Computed values

* TaNbCSi [R3m, No. 160]: LDA volume per atom 13.6 Å3/atom
* K2TaNbO6 [Fm-3m, No. 225]: GGA-PBE lowest optical phonon frequency at Γ (imaginary shown as negative) -158.2 cm-1, mean clamped-ion dielectric constant 5.981, n∞ (orientational average) 2.446, optical anisotropy Δn (ne − no) 0.000; vs lab value: KTa0.5Nb0.5O3 (alloy): refractive index = 2.275 (film, at 488 nm)
* SnZnS2 [R3m, No. 160]: GLLB-SC electron effective mass m* 0.48 m0
* TaSbO5 [Pm, No. 6]: GGA-PBEsol lowest optical phonon frequency at Γ (imaginary shown as negative) 65.77 cm-1, mean clamped-ion dielectric constant 4.668, n∞ (orientational average) 2.160
* Gd3Ni3Zn [Cmcm]: PBE+U enthalpy of formation -0.39 eV atom⁻¹
* YTi4Cu3O12 [Im-3, No. 204], +0.8% uniaxial deformation along [111]: GGA-PBE density of states within about 0.4 eV of the Fermi energy 0.199 states/eV per atom, largest atomic spin magnetic moment 0.425 μB, strain energy 0.452 meV/atom, uniaxial tensile stress (negative in compression) 1.916 GPa
* LiAgAu2I8 [P-1, No. 2]: PBE+D3(BJ) lattice parameter along the a axis 4.317 angstrom, unit cell dimension b 7.113 angstrom, lattice parameter c 12.62 angstrom, theoretical density 6.542 g/cm3, average nearest-neighbour interatomic distance 2.715 angstrom
* LiBSe2 [Cm, No. 8]: PBE0 (remark: doubtful: the step to a band edge, which was taken from another method's bands, may not hold here) computed direct gap Eg,dir 1.865 eV
* LuAu3Al7 [R-3c, No. 167], uniaxial [11-20] strain of +1%, laterally clamped: r²SCAN average nearest-neighbour interatomic distance 2.634 angstrom, shortest Lu–X distance (X in the first shell) 3.221 angstrom, longest Lu bond length in the first coordination shell 3.374 angstrom
* In4AlP3As2 [R3m, No. 160], (0001)-plane biaxial strain: -2.4%, cell clamped out of plane: GGA-PBE orientationally averaged effective hole mass (harmonic average) 0.130 m0, strain energy 14.55 meV/atom, direction-averaged in-plane stress σip (positive for tension) -3.851 GPa
* Mg3Zn5O8 [Cm, No. 8], -1% uniaxial deformation along [100]: PET-OMat-S+D3(BJ) (machine-learned potential) volume per atom 12.0 Å3/atom
* Zr4Co7Ge6 [Im-3m], +0.5% uniaxial strain along [110]: GGA-PBE density of states within about 0.4 eV of the Fermi energy 0.549 states/eV per atom, strain energy 0.272 meV/atom, uniaxial tensile stress (negative in compression) 1.288 GPa
* ZnS [P63/mmc]: GGA-PBE energy difference ΔE with respect to the Cm phase 343.8 meV/atom
* YNi4B [P6/mmm, No. 191]: GGA-PBEsol volume per atom 12.0 Å3/atom
* TaSiC2 [P6_3mc, No. 186]: LAK (remark: doubtful: it includes the strain energy of another functional's geometry) enthalpy of formation 0.04 eV atom⁻¹
* Pb2SnTiO6 [Imm2]: HSE computed VBM–CBM gap 4.16 eV
* SnGeS2 [P4/mmm, No. 123]: GGA-PBE shear modulus (VRH average) 36.64 GPa, Hill Young's modulus EH 90.73 GPa, elastic stiffness constant C11 104.0 GPa, elastic stiffness constant C12 53.95 GPa, elastic stiffness constant C13 14.77 GPa, elastic stiffness constant C33 144.7 GPa
* La4FeCuO8 [Cmmm, No. 65], under biaxial strain of +0.8% in the (010) plane: GGA-PBEsol volume per atom 14.2 Å3/atom
* TiCo2Bi [Fm-3m]: LDA (remark: doubtful) volume per atom 13.9 Å3/atom
* MnCrB7C [Pm]: MACE-MPA-0 (machine-learned potential) shear modulus (VRH average) 190.7 GPa, Hill Young's modulus EH 466.6 GPa
* TaTi2SnSe8 [P2/m, No. 10], under an applied pressure of 4 GPa: r²SCAN (remark: doubtful) density of states within about 0.4 eV of the Fermi energy 0.298 states/eV per atom
* Mn2SeTe [P-6m2], -2.4% biaxial strain in the (0001) plane: GGA-PBE strain perpendicular to the (0001) plane 1.844 %
* VOF [R-3m, No. 166]: LDA enthalpy of formation -2.66 eV atom⁻¹
* WSi3O8 [C2, No. 5]: r²SCAN (remark: doubtful: a missing or small moment may come from starting with too little spin, or none) electron effective mass m* 3.44 m0
* Sc3Al2N5 [C2/m, No. 12], under biaxial strain of +1.5% in the (100) plane: GGA-PBEsol electron effective mass m* 0.32 m0
* Ga4PAs2Sb [Pm, No. 6]: LDA (remark: doubtful: it includes the strain energy of another functional's geometry) enthalpy of formation -0.25 eV atom⁻¹
* Zr2Rh [I4/mcm, No. 140], under biaxial strain of -0.75% in the (001) plane: LAK density of states within about 0.2 eV of the Fermi energy 1.202 states/eV per atom
* YAuO2 [P6_3/mmc, No. 194]: MACE-MPA-0 (machine-learned potential) volume per atom 17.1 Å3/atom
* GaAl3O6 [Cm, No. 8], under biaxial strain of -2% in the (100) plane: PET-MAD-S 1.6 (machine-learned potential) volume per atom 9.5 Å3/atom
* α-HgI2 [P4_2/nmc, No. 137], under biaxial strain of -2.4% in the (001) plane: PBE+D3(BJ) strain perpendicular to the (001) plane 3.325 %
* MgSeO [R3]: GGA-PBE orientationally averaged effective hole mass (harmonic average) 1.113 m0
* InSe [I4/mcm, No. 140]: PET-OMAD-S (machine-learned potential) (remark: without LO-TO splitting) highest-frequency Γ mode without LO–TO splitting 230 cm-1; vs lab value: InSe (gamma (layered), R3m): highest zone-centre phonon = 227 cm⁻¹ (Raman)